First-principles data

PBE gives Te (Pm-3m, cubic) (-2.4% biaxial strain in the (001) plane) an avg. Fermi velocity vF of 15.26 10⁵ m/s and an avg. in-plane stress (+ = tension) of -2.835 GPa.
PBEsol predicts that PbNa (P4/mmm, tetragonal) has a V/N of 27 Å³/atom. Experimentally, PbNa (I41/acd) has a volume of 31.04 Å³/atom (diffraction).
r2SCAN predicts that PbBaPBr (Pmm2, orthorhombic) (on the lattice of BaPbPI) has a mean nearest-neighbour distance of 2.919 Å and an average nearest-neighbor distance at the 4-coordinate Br site of 3.485 Å.
LDA gives Ni5Pt3Si8 (Cm, monoclinic) (remark: doubtful: it includes the strain energy of another functional's geometry) a formation energy per atom of -0.6 eV/atom.